## trigonal CsMnOsO6 [P-31m, No. 162]
PBEsol results
D(E) averaged from about 0.4 eV below to about 0.4 eV above E_F: 0.393 states/eV per atom
spin polarization near the Fermi level: 18.11 %
largest atomic spin magnetic moment: 1.538 Bohr magnetons
ΔE relative to the P312 configuration: 102.8 meV per atom

## hexagonal ZrPo [P63/mmc, No. 194]
r2SCAN results
unit cell dimension a: 3.834 Å
c-axis lattice parameter: 8.216 Å
ρ: 9.531 g/cm^3
mean NN distance: 3.020 Å
minimum first-shell coordination distance d_min of Zr: 3.020 Å
longest Zr–neighbour distance in the first coordination sphere: 3.020 Å
observed: a = 4.031, c = 6.907 Å

## rhombohedral ordered NbGa0.5Al1.5 [R-3m, No. 166]
BEEF-vdW results
elastic constant C44: 87.82 GPa
Poisson's ratio (Voigt–Reuss–Hill average): 0.243
polycrystalline longitudinal elastic wave velocity v_l: 6.614 km s⁻¹
aggregate shear-wave velocity V_S: 3.851 km s⁻¹
θ_D from the mean sound velocity: 506.4 K

## Mg7S5Se2 [R-3m], -0.8% biaxial strain in the (0001) plane
TASK results
calculated electronic band gap: 4.04 eV

## monoclinic RbKCu4Cl4I2 [Pm, No. 6]
HSE06 results
volume: 28.2 Å³ per atom

## trigonal Sr3Ga3Si2SbO14 [P321, No. 150]
r2SCAN results
E_onset (α = 10 μm⁻¹): 5.195 eV
reflectance R at λ = 589 nm: 7.898 %
index of refraction n for 589 nm light: 1.782
extinction coefficient at 589 nm: 0.000
index of refraction n for 193 nm light: 1.974
extinction coefficient at 193 nm: 0.170

## rhombohedral TlCu2InCl6 [R-3, No. 148]
WC results
electron effective mass: 0.45 m_0

## monoclinic CaTiBr5 [C2/c, No. 15]
LDA results
magnetization M: 0.14 μB/atom